{"compound": "ReMoO6", "space_group": "Pmm2", "method": "PBEsol", "lattice constant a [Å]": 3.767, "lattice constant b [Å]": 7.547, "lattice constant c [Å]": 3.802, "density [g/cm³]": 5.810, "mean distance to the nearest neighbour [Å]": 1.847, "shortest distance from Mo to its first shell of neighbours [Å]": 1.768}
{"compound": "Cs2Mn3HfF12", "space_group": "R-3m", "method": "PBE+U", "lattice constant a [Å]": 7.747, "lattice constant c [Å]": 19.97}
{"compound": "Y2ScAlO6", "space_group": "P-6m2", "system": "+1% biaxial strain in the (0001) plane", "method": "PBEsol", "lattice constant a [Å]": 3.545, "lattice constant c [Å]": 11.60, "density [g/cm³]": 4.549, "mean distance to the nearest neighbour [Å]": 2.010, "shortest distance from Sc to its first shell of neighbours [Å]": 2.046, "longest distance from Sc to its first shell of neighbours [Å]": 2.047}
{"compound": "M'-yttrium tantalate", "system": "-0.8% biaxial strain in the (001) plane", "method": "PBE", "lattice constant a [Å]": 5.107, "lattice constant b [Å]": 5.495, "lattice constant c [Å]": 5.363, "density [g/cm³]": 7.414, "mean distance to the nearest neighbour [Å]": 1.988, "shortest distance from O to its first shell of neighbours [Å]": 1.882, "measured": "YTaO4 (M' monoclinic, P2/c): a = 5.295, b = 5.46, c = 5.108 Å (300 K, P2/a setting, powder XRD, on the paper's own axes), density 7.55 g/cm³ (lightly doped phosphor)"}
{"compound": "TlTaO4", "space_group": "Cmc21", "system": "-1.6% biaxial strain in the (001) plane", "method": "PBE", "lattice constant a [Å]": 3.694, "lattice constant b [Å]": 16.14, "lattice constant c [Å]": 5.622, "density [g/cm³]": 8.901, "mean distance to the nearest neighbour [Å]": 2.029, "shortest distance from Tl to its first shell of neighbours [Å]": 2.265}
{"compound": "ordered In0.75Al0.25Sb", "space_group": "Pmm2", "method": "PBEsol", "lattice constant a [Å]": 4.535, "lattice constant b [Å]": 9.069, "lattice constant c [Å]": 6.386, "density [g/cm³]": 5.428, "mean distance to the nearest neighbour [Å]": 2.737, "shortest distance from In to its first shell of neighbours [Å]": 2.798}
{"compound": "CuBiSe2", "space_group": "Pmmn", "system": "+0.8% biaxial strain in the (010) plane", "method": "PBE+D3(BJ)", "lattice constant a [Å]": 3.976, "lattice constant b [Å]": 4.100, "lattice constant c [Å]": 11.34, "density [g/cm³]": 7.730, "mean distance to the nearest neighbour [Å]": 2.687, "shortest distance from Bi to its first shell of neighbours [Å]": 2.967}
{"compound": "ZrGeO4 (zirconium germanate)", "space_group": "I-4m2", "system": "at 4 GPa", "method": "PBEsol", "lattice constant a [Å]": 3.793, "lattice constant c [Å]": 10.17, "density [g/cm³]": 5.171, "mean distance to the nearest neighbour [Å]": 1.918, "shortest distance from O to its first shell of neighbours [Å]": 1.877, "longest distance from O to its first shell of neighbours [Å]": 2.420}
{"compound": "Ba4PbSn5O15", "space_group": "P4/mmm", "system": "-2% biaxial strain in the (001) plane", "method": "PBE", "lattice constant a [Å]": 4.093, "lattice constant c [Å]": 21.15, "density [g/cm³]": 7.450, "mean distance to the nearest neighbour [Å]": 2.230, "shortest distance from Sn to its first shell of neighbours [Å]": 2.047, "longest distance from Sn to its first shell of neighbours [Å]": 2.125}
{"compound": "Ga4B3P7", "space_group": "Cm", "system": "-1.5% uniaxial strain along [001]", "method": "PBE", "lattice constant a [Å]": 15.85, "lattice constant b [Å]": 3.574, "lattice constant c [Å]": 8.696, "density [g/cm³]": 3.843, "mean distance to the nearest neighbour [Å]": 2.103, "shortest distance from Ga to its first shell of neighbours [Å]": 2.284}
{"compound": "KLaPdO3", "space_group": "C2/m", "system": "-1.6% biaxial strain in the (010) plane", "method": "PBE", "lattice constant a [Å]": 13.29, "lattice constant b [Å]": 4.029, "lattice constant c [Å]": 7.504, "density [g/cm³]": 5.701, "mean distance to the nearest neighbour [Å]": 2.194, "shortest distance from Pd to its first shell of neighbours [Å]": 2.028}
{"compound": "Ag3Cu3Sn2", "space_group": "Amm2", "system": "-0.5% uniaxial strain along [010]", "method": "PBE", "lattice constant a [Å]": 4.512, "lattice constant b [Å]": 11.74, "lattice constant c [Å]": 10.37, "density [g/cm³]": 9.085, "mean distance to the nearest neighbour [Å]": 2.746, "shortest distance from Sn to its first shell of neighbours [Å]": 2.761}
{"compound": "MoVS4", "space_group": "P-6m2", "method": "rev-vdW-DF2", "lattice constant a [Å]": 3.164, "lattice constant c [Å]": 12.08, "density [g/cm³]": 4.362, "mean distance to the nearest neighbour [Å]": 2.380}
{"compound": "CaMgB8", "space_group": "Pmn21", "method": "PBE", "lattice constant a [Å]": 4.392, "lattice constant b [Å]": 5.415, "lattice constant c [Å]": 7.924, "density [g/cm³]": 2.659, "mean distance to the nearest neighbour [Å]": 1.876, "shortest distance from B to its first shell of neighbours [Å]": 1.687}
{"compound": "Ba2TiRuO6", "space_group": "P4/mmm", "method": "PBEsol", "lattice constant a [Å]": 3.963, "lattice constant c [Å]": 7.989, "density [g/cm³]": 6.877, "mean distance to the nearest neighbour [Å]": 2.142, "shortest distance from Ru to its first shell of neighbours [Å]": 1.981, "longest distance from Ru to its first shell of neighbours [Å]": 2.025}
{"compound": "Mn2V2Ta2O9", "space_group": "P-3c1", "method": "PBE+U", "lattice constant a [Å]": 5.361, "lattice constant c [Å]": 14.40}
{"compound": "Mg2GeSiN4", "space_group": "Pc", "system": "-0.8% uniaxial strain along [100]", "method": "PBEsol", "lattice constant a [Å]": 5.044, "lattice constant b [Å]": 6.569, "lattice constant c [Å]": 5.385, "density [g/cm³]": 3.823, "mean distance to the nearest neighbour [Å]": 1.856, "shortest distance from N to its first shell of neighbours [Å]": 1.747}
{"compound": "Nd2Cr2RuGe5", "space_group": "Ibam", "method": "PBE", "lattice constant a [Å]": 9.961, "lattice constant b [Å]": 12.58, "lattice constant c [Å]": 5.929}
{"compound": "ordered TiS1.5Se0.5", "system": "nanosheet", "method": "LDA", "lattice constant a [Å]": 3.289, "lattice constant b [Å]": 5.699, "mean distance to the nearest neighbour [Å]": 2.382, "height between the outermost atoms [Å]": 3.121, "shortest distance from Ti to its first shell of neighbours [Å]": 2.337, "longest distance from Ti to its first shell of neighbours [Å]": 2.579}
{"compound": "Ge2SbInTe5", "space_group": "P3m1", "method": "r2SCAN+rVV10", "lattice constant a [Å]": 4.239, "lattice constant c [Å]": 34.12, "density [g/cm³]": 6.379, "mean distance to the nearest neighbour [Å]": 2.912, "measured": "Ge2SbInTe5 (trigonal, P-3m1): density 6.4356 g/cm³ (X-ray density from lattice parameters)"}
{"compound": "VMn2Si12", "space_group": "C2/c", "method": "PBE", "lattice constant a [Å]": 14.61, "lattice constant b [Å]": 5.835, "lattice constant c [Å]": 10.34, "β of the conventional cell [°]": 106.7}
{"compound": "Pb3SSe2", "space_group": "P-3m1", "method": "PBEsol", "lattice constant a [Å]": 4.267, "lattice constant c [Å]": 10.45, "density [g/cm³]": 8.180, "mean distance to the nearest neighbour [Å]": 3.004}
{"compound": "ordered In0.5Ga0.5Se", "space_group": "R3m", "system": "+3% biaxial strain in the (0001) plane", "method": "PBE+D3(BJ)", "lattice constant a [Å]": 4.013, "lattice constant c [Å]": 23.84, "density [g/cm³]": 5.132, "mean distance to the nearest neighbour [Å]": 2.597, "shortest distance from Se to its first shell of neighbours [Å]": 2.552, "longest distance from Se to its first shell of neighbours [Å]": 2.655}
{"compound": "Te (tellurium)", "space_group": "P4/mmm", "method": "PBEsol", "lattice constant a [Å]": 3.148, "lattice constant c [Å]": 3.127, "density [g/cm³]": 6.838, "mean distance to the nearest neighbour [Å]": 3.127, "measured": "Te (hexagonal-rhombohedral, P3121): density 6.24 g/cm³ (293 K)"}